DFT results

HSE06 gives tetragonal Ga₄GeSb₂Te in I-42m a volume of 28 Å³/atom.
PET-MAD-S 1.6+D3(BJ) (machine-learned potential) predicts that triclinic Cu₄Al₄TeSe₃S₄ in P1 has a volume of 20 Å³/atom.
rVV10 predicts that monoclinic Ta₄Se₃S₅ in Cm has a volume of 21 Å³/atom.
PBEsol predicts that orthorhombic Ti₅Al in Cmmm (remark: doubtful: it relaxed to a cell whose proportions differ from the given one's by over 8%) has a volume of 16 Å³/atom.
PBEsol predicts that monoclinic Mg₂Hg₂ZnCd₃S₈ in Pm (remark: doubtful: it relaxed to a cell whose proportions differ from the given one's by over 8%) has a volume of 24 Å³/atom.
PET-OMat-S (machine-learned potential) predicts that tetragonal Cs₂ThI₂Br₄ in I4/mmm has a volume of 47 Å³/atom.
MACE-MPA-0+D3(BJ) (machine-learned potential) predicts that AlGaPbBr6 in R3 has a volume of 33 Å³/atom.
r2SCAN predicts that orthorhombic BaMg₂Te₂S in Imm2 has a volume of 30 Å³/atom.
SevenNet-0 (machine-learned potential) gives VCr5Pd2 in P-4m2 a volume of 13 Å³/atom.
HSE06 predicts that Sr3Sn2GeF18 in Immm has a volume of 20 Å³/atom.
Measurements on ZnMoO4 (P-1) find a volume of 14.27 Å³/atom (diffraction). r2SCAN gives beta-zinc molybdenum oxide a volume of 11 Å³/atom.
SevenNet-l3i5 (machine-learned potential) gives trigonal BaCaPt₂Ga₂ in P-3m1 a volume of 24 Å³/atom.
PBEsol gives monoclinic MgSn₂ in C2/m a volume of 25 Å³/atom.
r2SCAN+D3(BJ) predicts that monoclinic Sb₂SSeTe in P2₁/m has a volume of 29 Å³/atom.
PET-MAD-S 1.6+D3(BJ) (machine-learned potential) predicts that trigonal CsK₂At₃ in P-3m1 has a volume of 52 Å³/atom.
r2SCAN gives orthorhombic AuGaSe₂ in Pna2₁ a volume of 25 Å³/atom.
r2SCAN gives Sn6PbGeSi4 in C222 a volume of 29 Å³/atom.
HSE06 predicts that TaNbS4 in I41md has a volume of 20 Å³/atom.
MEAM (force field) gives orthorhombic FeCo₆Ni₅ in Immm a volume of 11 Å³/atom.
r2SCAN gives RbCrCl3 in C2/c (remark: not the ground state) a volume of 27 Å³/atom.
r2SCAN gives rhombohedral MgPd₄Sn₂ in R-3m a volume of 18 Å³/atom.
PET-OMat-S+D3(BJ) (machine-learned potential) predicts that monoclinic ZrBrClI₂ in C2 has a volume of 35 Å³/atom.
PET-OMAD-S (machine-learned potential) gives tetragonal SrPd₂P₄ in I4/mmm a volume of 19 Å³/atom.
r2SCAN predicts that monoclinic Sc₈Te₁₁Se in C2 has a volume of 30 Å³/atom.